Calculated properties

Lu2InGa3O9 (P63cm) by r²SCAN → electronic permittivity by r2SCAN 4.02
CdO (P4_2/mnm, No. 136) by r²SCAN → electronic permittivity by r2SCAN 7.49 [experimental value: CdO (Fm-3m): electronic permittivity = 5.4]
alpha-quartz GeO2 (P3_121, No. 152) by r²SCAN → electronic permittivity by r2SCAN 3.00 [experimental value: GeO2 (P42/mnm): electronic permittivity = 4.1 (in the basal plane)]
Zn3SbBr3 (Pm, No. 6) by r²SCAN → electronic permittivity by r2SCAN 4.95
BaZn2O3 (Cmc21) by r²SCAN → electronic permittivity by r2SCAN 3.99
InK3P2 (Ibam, No. 72) by r²SCAN → electronic permittivity by r2SCAN 5.73
TiLuNa3O5 (C2/m, No. 12) by r²SCAN → electronic permittivity by r2SCAN 3.72
scheelite-type RbTcO4 (I41/a) by r²SCAN → electronic permittivity by r2SCAN 2.63